At the DFT (PBEsol) level, CrTiCN [Cm] (at 3 GPa) shows a lattice parameter along the a axis of 5.044 angstrom, a b-axis lattice constant of 2.982 angstrom, a lattice parameter c of 5.025 angstrom, a density ρ of 5.886 g cm⁻³, a mean NN distance of 2.045 angstrom and a shortest C–X distance (X in the first shell) of 2.014 angstrom. According to DFT (PBEsol), the strontium ytterbium magnesium antimonide SrYbMg4Sb4 [P2/m] (remark: doubtful) has a lattice parameter along the a axis of 7.527 angstrom. At the DFT (PBEsol) level, cubic CuRh2O4 shows a lattice parameter along the a axis of 8.512 angstrom, a density ρ of 7.179 g cm⁻³, a mean NN distance of 2.015 angstrom, a shortest Cu–X distance (X in the first shell) of 2.006 angstrom and a longest Cu–X distance (X = first-shell neighbor) of 2.006 angstrom. According to DFT (PBE), γ-tungstia has a lattice parameter along the a axis of 7.740 angstrom, a b-axis lattice constant of 7.552 angstrom, a lattice parameter c of 7.859 angstrom, a density ρ of 6.705 g cm⁻³, a mean NN distance of 1.820 angstrom and a conventional-cell β of 90.00 deg. In experiments on WO3 (P21/c), a = 7.297, b = 7.528, c = 7.68 Å (monoclinic, powder, P21/n setting, XRD Rietveld refinement, on the paper's own axes) and the density is 7.2 g/cm³ (monoclinic). At the DFT (PBEsol) level, nickel disilicide [Fm-3m] shows a lattice parameter along the a axis of 5.390 angstrom, a density ρ of 4.871 g cm⁻³ and a mean NN distance of 2.334 angstrom. In the lab, NiSi2 (Fm-3m) shows a = 5.41 Å (C1 (CaF2 type)) and a density of 4.84 g/cm³ (C1 (CaF2 type)). According to DFT-LDA, Nb [Im-3m] has a lattice parameter along the a axis of 3.249 angstrom, a density ρ of 8.993 g cm⁻³ and a mean NN distance of 2.814 angstrom. When Nb (Im-3m) is measured, a = 3.295 Å (bcc (A2)) and the density is 8.6 g/cm³ (wire). According to DFT (PBEsol), ilmenite-type LiAsO3 [R-3] (+0.8% biaxial strain in the (0001) plane) has a lattice parameter along the a axis of 4.885 angstrom, a lattice parameter c of 14.19 angstrom, a density ρ of 4.411 g cm⁻³, a mean NN distance of 1.879 angstrom, a shortest As–X distance (X in the first shell) of 1.846 angstrom and a longest As–X distance (X = first-shell neighbor) of 1.876 angstrom. Measurements on unstrained LiAsO3 (C2/c) find a density of 3.66 g/cm³ (single crystal, pycnometry). Measurements on unstrained LiAsO3 (R-3) find a = 4.808, c = 14.21 Å (diffraction). According to rev-vdW-DF2, Al2B2N3P [Pmm2] has a lattice parameter along the a axis of 2.760 angstrom, a b-axis lattice constant of 6.095 angstrom, a lattice parameter c of 5.627 angstrom, a density ρ of 2.607 g cm⁻³ and a mean NN distance of 1.625 angstrom. According to r2SCAN meta-GGA, NaLaHfSnO6 [I-4] (under uniaxial strain of +0.8% in the [110] direction) has a lattice parameter along the a axis of 5.662 angstrom, a lattice parameter c of 8.167 angstrom, a density ρ of 7.042 g cm⁻³, a mean NN distance of 2.148 angstrom, a shortest La–X distance (X in the first shell) of 2.468 angstrom and a longest La–X distance (X = first-shell neighbor) of 2.469 angstrom. At the DFT (PBE) level, BaFe9P5 [P63/mmc] shows a lattice parameter along the a axis of 6.738 angstrom and a lattice parameter c of 10.09 angstrom. At the DFT (PBEsol) level, the yttrium scandium gallium nitride YScGaN3 [Imm2] (-1.5% biaxial strain parallel to (001)) shows a lattice parameter along the a axis of 3.148 angstrom, a b-axis lattice constant of 4.593 angstrom, a lattice parameter c of 9.580 angstrom, a density ρ of 5.889 g cm⁻³, a mean NN distance of 2.180 angstrom and a shortest Y–X distance (X in the first shell) of 2.288 angstrom. At the DFT (PBEsol) level, RbAlPBr [Cc] (+1% biaxial strain parallel to (100)) shows a lattice parameter along the a axis of 7.556 angstrom, a b-axis lattice constant of 12.15 angstrom, a lattice parameter c of 5.962 angstrom, a density ρ of 2.945 g cm⁻³, a mean NN distance of 2.657 angstrom and a shortest Rb–X distance (X in the first shell) of 3.513 angstrom.